Crystal & Space group & Case & Theory & Remark & Result & observed \\
\hline
LaTaO4 & P-4m2 & on the lattice of YTaO4 & SevenNet-l3i5 (machine-learned potential) & doubtful & lowest Γ-point phonon frequency excluding acoustic modes (imaginary reported as negative) -100.7 cm^-1 & - \\
TiSiO4 & C2, no. 5 & - & WC & doubtful & direction-averaged hole mass mh (harmonic mean) 2.027 mₑ & - \\
HfSn3S2Se6 & P3m1, no. 156 & - & SevenNet-l3i5+D3(BJ) (machine-learned potential) & - & lowest Γ-point phonon frequency excluding acoustic modes (imaginary reported as negative) 15.42 cm^-1 & - \\
WMoO5 & C2/m & C2/m order with 86% unlike pairs & PET-OMat-S (machine-learned potential) & - & Hill-averaged shear modulus GH 72.29 GPa; Hill-averaged Young's modulus 190.1 GPa; highest Γ-point phonon frequency of the simulation cell 926.9 cm^-1; relative energy E_rel (reference: Amm2 ordering) -29.24 meV per atom; Poisson's ratio (Voigt–Reuss–Hill average) 0.315; vL (polycrystal) 6.657 km s⁻¹ & - \\
FePdCo2 & I4/mmm & -2.4% biaxial strain in the (001) plane & DFT-PBEsol & - & density of states within about 0.2 eV of the Fermi energy 0.944 states/eV per atom; ⟨vF⟩ 3.204 10⁵ m/s; DOS spin polarization near EF -68.98 %; maximum site-projected spin moment 2.755 μ_B; energy difference ΔE with respect to the unstrained lattice 13.60 meV per atom; average in-plane stress (σxx + σyy)/2 (tensile > 0) -8.183 GPa & - \\
ZrHfO4 & I-4m2 & +1.5% biaxial strain in the (001) plane & DFT-PBEsol & doubtful & direction-averaged hole mass mh (harmonic mean) 2.071 mₑ & - \\
SiGe3 & P-4m2 & - & DFT-PBEsol & - & mean atomic volume 22.2 Å³/atom & - \\
La4Y2O9 & R3, no. 146 & -1% biaxial strain parallel to (0001) & DFT-PBEsol & - & direction-averaged hole mass mh (harmonic mean) 2.272 mₑ; energy difference ΔE with respect to the unstrained lattice 2.427 meV per atom; average in-plane stress (σxx + σyy)/2 (tensile > 0) -2.622 GPa & - \\
Be2Hf2AlSb & P-6m2 & -1.6% biaxial strain in the (0001) plane & DFT (LDA) & - & (0001) out-of-plane strain 1.384 % & - \\
ordered NbMo0.5W0.5Fe4 & P3m1, no. 156 & using the Hf2MoWFe8 cell parameters & DFT-PBEsol & doubtful & magnetization M 0.25 μB/atom & - \\
VSi & F-43m, no. 216 & - & PET-OMat-S (machine-learned potential) & - & mean atomic volume 21.3 Å³/atom & - \\
MoSiC2 & R3m, no. 160 & - & DFT-PBEsol & - & ΔEf 0.28 eV per atom & - \\
LaFeO3 & R-3c, no. 167 & ferromagnetic (0001) planes stacked antiferromagnetically & DFT-PBEsol & - & unit-cell parameter a 5.551 Å; cell length c 13.27 Å; mass density 6.832 g/cc; mean NN distance 2.065 Å & LaFeO3 (orthorhombic perovskite, Pbnm, Pnma): density = 6.705 g/cm³ (powder, XRD Rietveld refinement) \\
AlCoPtNi & Pmmm, no. 47 & ε_[001] = +1%, uniaxial & PET-OMat-S (machine-learned potential) & - & mean atomic volume 12.7 Å³/atom & - \\
DyY & P-6m2 & +0.8% uniaxial strain along [0001] & DFT (LDA) & - & unit-cell parameter a 3.473 Å; cell length c 5.545 Å; mass density 7.209 g/cc; mean NN distance 3.421 Å; min. Dy–1NN distance 3.421 Å; distance from dysprosium to the furthest atom in its first coordination sphere 3.473 Å & - \\
Ag2CuPb & P-6m2, no. 187 & at 4 gigapascals & DFT-r2SCAN & - & mean atomic volume 18.5 Å³/atom & - \\
Ca2H2ClBr & P4mm, no. 99 & - & r2SCAN+D3(BJ) & - & theoretical minimum direct energy gap 4.442 eV & - \\
WSSe & - & 2D sheet, strained -1.5% along both in-plane axes & GFN1-xTB (tight binding) & - & lowest Γ-point phonon frequency excluding acoustic modes (imaginary reported as negative) 215.4 cm^-1 & - \\
CuAu-ordered CuInTe2 & P-4m2, no. 115 & - & DFT-PBE & - & unit-cell parameter a 4.469 Å; cell length c 6.282 Å; mass density 5.739 g/cc; mean NN distance 2.676 Å & CuInTe2 (chalcopyrite, I-42d): density = 6.1 g/cm³ \\
Eu3FeZn5 & R-3 & - & PBE+U & - & magnetization M 2.21 μB/atom & - \\
Ba3SrO4 & Pm-3m & +3% uniaxial strain along [001] & DFT-PBE & doubtful & energy difference ΔE with respect to the unstrained lattice 4.904 meV per atom & - \\
Mg2GeO4 & P-3m1, no. 164 & +1% biaxial strain parallel to (0001) & DFT-PBE & - & static dielectric constant 9.6 & - \\
ordered Hf0.5Zr0.5VSi2 & Pmmm, no. 47 & - & DFT-PBE & doubtful: it includes the strain energy of another functional's geometry & ΔEf -0.33 eV per atom & - \\
Cu6InBi & Pmm2, no. 25 & - & PET-OMat-S (machine-learned potential) & - & Hill-averaged shear modulus GH 33.19 GPa; Hill-averaged Young's modulus 88.64 GPa & - \\
SnSi2O6 & C2, no. 5 & +3% [100] uniaxial strain, lateral dimensions fixed & DFT-PBEsol & - & lowest Γ-point phonon frequency excluding acoustic modes (imaginary reported as negative) 100.3 cm^-1 & - \\
Li2ZrWO6 & R3, no. 146 & - & DFT-PBEsol & - & direction-averaged hole mass mh (harmonic mean) 2.242 mₑ & - \\
Fe4Co3Ni & Cmmm, no. 65 & ε_[010] = -0.75%, uniaxial & DFT-PBE & - & theoretical bandgap 0.00 eV & - \\
Ca4PBiO & I4mm, no. 107 & +0.5% biaxial strain parallel to (100) & DFT-PBE & - & lowest Γ-point phonon frequency excluding acoustic modes (imaginary reported as negative) 76.19 cm^-1 & - \\
WSbF & P-6m2 & - & rev-vdW-DF2 & - & mean atomic volume 18.0 Å³/atom & - \\
SnGeSe2 & Pmn21 & - & DFT-PBE & - & theoretical bandgap 0.54 eV & - \\
6H-SiC & P63mc, no. 186 & +2% biaxial strain parallel to (0001) & MACE-MPA-0 (machine-learned potential) & - & mean atomic volume 10.9 Å³/atom & unstrained SiC (6-layer polytype, P63mc): volume = 10.36 Å³/atom (diffraction) \\
Cd3HgZn2Te6 & P3m1, no. 156 & at 4.5 gigapascals & BLYP & - & direction-averaged hole mass mh (harmonic mean) 0.188 mₑ & - \\